In the lab, ZnWO4 (P2/c) shows a density of 7.872 g/cm³ (sanmartinite (wolframite type), 298 K, X-ray density, X-ray diffraction) and a = 4.684, b = 5.71, c = 4.922 Å (monoclinic wolframite, powder, diffraction, on the paper's own axes). Calculations on sanmartinite (zinc tungstate) with DFT-PBE yield a density ρ of 7.580 g/cm^3, an avg. NN distance r_NN of 1.893 Å, a unit-cell edge length a of 4.738 Å, a length of lattice vector b of 5.818 Å, a lattice parameter c of 4.979 Å and a conventional-cell β of 90.87 deg.
With DFT-PBEsol, we obtain for monoclinic CdPb₂Te₃ (C2) a density ρ of 7.707 g/cm^3, an avg. NN distance r_NN of 2.978 Å, a unit-cell edge length a of 7.627 Å, a length of lattice vector b of 4.697 Å, a lattice parameter c of 10.98 Å and a conventional-cell β of 94.65 deg.
As measured, Co2Si (C37, Pnma) has a density of 7.28 g/cm³. With DFT (LDA), we obtain for hexagonal Co₂Si (dicobalt silicide) (P6₃/mmc) a density ρ of 8.002 g/cm^3, an avg. NN distance r_NN of 2.269 Å, a unit-cell edge length a of 3.820 Å, a lattice parameter c of 4.793 Å and an average first-shell bond length around the Co site of 2.455 Å.
Calculations on tetragonal Li₂CdNb₂O₇ (I4/mmm) with DFT-PBE yield a density ρ of 4.927 g/cm^3, an avg. NN distance r_NN of 2.036 Å, a unit-cell edge length a of 3.954 Å, a lattice parameter c of 18.29 Å and a mean Cd-site bond distance (CN = 12) of 2.750 Å.
With DFT-PBE, we obtain for tetragonal Li₂TaSbO₆ (P4/m) a density ρ of 5.927 g/cm^3, an avg. NN distance r_NN of 2.064 Å, a unit-cell edge length a of 5.413 Å, a lattice parameter c of 3.945 Å and a mean Sb-site bond distance (CN = 6) of 1.986 Å.
As measured, unstrained Ca2Nb2O7 (P21) has a density of 4.39 g/cm³. With DFT-PBEsol, we obtain for cubic pyrochlore calcium pyroniobate ((110) biaxial strain, ε = -0.5%) a density ρ of 4.491 g/cm^3, an avg. NN distance r_NN of 2.042 Å, a shortest Ca–neighbor distance in the first coordination shell of 2.244 Å, a longest Ca bond length in the first coordination shell of 2.250 Å and a strain along the (110) plane normal of 0.298 %.
Calculations on tetragonal Pb₂TiSnO₆ (P4/mmm) with DFT-PBEsol yield a density ρ of 8.790 g/cm^3, an avg. NN distance r_NN of 2.130 Å, a unit-cell edge length a of 4.008 Å, a lattice parameter c of 7.961 Å and a mean Pb-site bond distance (CN = 12) of 2.828 Å.
With DFT-PBEsol, we obtain for monoclinic ordered CGe₁.₅Si₁.₅ (Cm) a density ρ of 4.320 g/cm^3, an avg. NN distance r_NN of 1.979 Å, a unit-cell edge length a of 11.53 Å, a length of lattice vector b of 3.452 Å, a lattice parameter c of 6.381 Å and a conventional-cell β of 99.06 deg.